{"compound": "In₃GaAs₂Sb₂", "space_group": "Cm, monoclinic", "system": "biaxial ε_∥ = +1.2%, (010) plane", "method": "GGA-PBEsol", "calculated VBM–CBM gap [eV]": 0.00}
{"compound": "hcp rhenium", "system": "pressure: 5 GPa", "method": "TPSS", "calculated VBM–CBM gap [eV]": 0.00, "experiment": "Re (P63/mmc) at ambient pressure: band gap 0 eV (a metal, no gap)"}
{"compound": "α-molybdic oxide", "space_group": "Pnma, orthorhombic", "system": "+5.4% shear deformation between [010] and [100]", "method": "LDA", "calculated VBM–CBM gap [eV]": 1.68, "experiment": "unstrained MoO3 (Pnma): optical gap 3.05 eV"}
{"compound": "wurtzite zinc(II) oxide", "space_group": "P6₃mc, hexagonal", "method": "WC", "calculated VBM–CBM gap [eV]": 0.70, "experiment": "band gap 3.37 eV (powder, 10 K, photoluminescence)"}
{"compound": "AlB₅P₆", "space_group": "Amm2, orthorhombic", "method": "vdW-DF-C09", "calculated VBM–CBM gap [eV]": 0.00}
{"compound": "ordered Ge₀.₅Si₀.₅O₂", "space_group": "Cmmm, orthorhombic", "method": "B3LYP", "calculated VBM–CBM gap [eV]": 5.38}
{"compound": "PbNiHfO₄", "space_group": "I4mm, tetragonal", "method": "GGA-PBE", "calculated VBM–CBM gap [eV]": 0.17}
{"compound": "ordered In₀.₂₅Ga₀.₇₅N", "space_group": "P3m1, trigonal", "system": "-0.8% uniaxial deformation along [0001]", "method": "GGA-PBE", "calculated VBM–CBM gap [eV]": 0.46, "experiment": "In0.25Ga0.75N (alloy, wurtzite, P63mc): band gap 2.71 eV (film, spectroscopic ellipsometry)"}
{"compound": "Pb₃Si₃N₈", "space_group": "R3, rhombohedral", "system": "lattice parameters set to Ge₃Si₃N₈ values", "method": "HSE06@PBE", "calculated VBM–CBM gap [eV]": 2.27}
{"compound": "ordered Al₀.₂₅In₀.₇₅", "space_group": "Pm3̄m, cubic", "method": "WC", "calculated VBM–CBM gap [eV]": 0.00}
{"compound": "SrHfCO", "space_group": "P3m1, trigonal", "method": "GGA-PBE", "calculated VBM–CBM gap [eV]": 1.49}
{"compound": "Si2N2O", "space_group": "Cmc21", "method": "GGA-PBEsol", "calculated VBM–CBM gap [eV]": 4.94}